First-principles data

- Ga39Nb11Mg2O4 (#65): r2SCAN meta-GGA ρ 7.41 g/cm³, energy above the convex hull of competing phases 166 meV/atom, atomisation energy per atom 3.96 eV atom⁻¹, density of states at the Fermi level 0.30 per eV per atom
- TaPaRb2O6 (#74): r2SCAN meta-GGA calculated E_gap 3.2 eV
- Co2CeP2 (#139): r2SCAN meta-GGA volume per atom 14 A^3/atom
- Cu2Zr2Mg (111) surface (#127): r2SCAN meta-GGA WF 3.8 eV
- bismuth scandate (BiScO3) (#161): DD-RSH-CAM with spin-orbit coupling calculated E_gap 4.5 eV
- In2NbTi3N2 (#156): r2SCAN meta-GGA (remark: the magnetic order is undecided) maximum atomic magnetic moment μ_max 0.06 μ_B, net magnetization 0.01 T, absolute DOS spin polarization at EF 1 %, ferromagnetic stabilization energy relative to the lowest competing magnetic order 1 meV per magnetic atom
- TiCoGa4Si (P4/mmm): r2SCAN meta-GGA heat of formation -0.2 eV atom⁻¹
- GaLa4Te3 (#13): r2SCAN+rVV10 rigidity modulus 30 GPa, Young's modulus 75 GPa
- Sn2ZnMgAs4 (#82): r2SCAN meta-GGA magnetization M 0.0 μB per atom
- VRbF4 (#189): r2SCAN+U, with faces that a learned potential relaxed and DFT didn't 5 nm particle formation energy from slabs optimized with a machine learning potential rather than DFT -3.143 eV atom⁻¹
- Ca11CdO12 (P4/mmm): r2SCAN meta-GGA magnetization M 0.0 μB per atom
- In13Ni6Li (#119): r2SCAN meta-GGA volume per atom 19 A^3/atom
- TlCuS (Pnma): r2SCAN+rVV10 heat of formation -0.4 eV atom⁻¹ [experimental value: TlCuS (P4/nmm): formation enthalpy = -88.31 kJ/mol (298 K, EMF of cells with a Cu+ solid electrolyte)]
- NiAs-type titanium monoantimonide: r2SCAN meta-GGA (remark: the magnetic order is undecided) magnetization M 0.0 μB per atom
- rubidium cadmium bromide (RbCdBr3) (#62): HSE06 hybrid DFT calculated smallest valence-to-conduction band separation at the same k-point 2.62 eV, calculated SOC-corrected band gap 2.54 eV
- ZrSrSb (#129): r2SCAN meta-GGA (remark: the magnetic order is undecided) maximum atomic magnetic moment μ_max 0.13 μ_B, net magnetization 0.00 T, absolute DOS spin polarization at EF 0.00 %, ferromagnetic stabilization energy relative to the lowest competing magnetic order -1 meV per magnetic atom
- Hf2Sc6N7 (#2): r2SCAN meta-GGA magnetization M 0.0 μB per atom
- CoHfAs (#62): r2SCAN meta-GGA ρ 11.81 g/cm³, energy above the convex hull of competing phases 46 meV/atom, atomisation energy per atom 5.42 eV atom⁻¹, density of states at the Fermi level 0.10 per eV per atom
- PdNi3Si4 (001) surface (#11), spin-unpolarized: r2SCAN meta-GGA WF 4.7 eV
- SnIrGe3 (10-11) surface (#152): learned potential, on a structure that it relaxed and DFT didn't ML-potential ΔE_ads(CO) on the ML-relaxed, not DFT-relaxed, structure -1.38 eV
- InLiTe (#166): r2SCAN+rVV10 ρ 5.05 g/cm³, atomisation energy per atom 2.94 eV atom⁻¹
- Re2B3 (P63/mmc): DFT (PBEsol) heat of formation -0.4 eV atom⁻¹
- V7ZnO17 (#3): r2SCAN+U (remark: the magnetic order is undecided) magnetization M 0.1 μB per atom
- WSc6N8 (#225): DFT-LDA magnetization M 0.0 μB per atom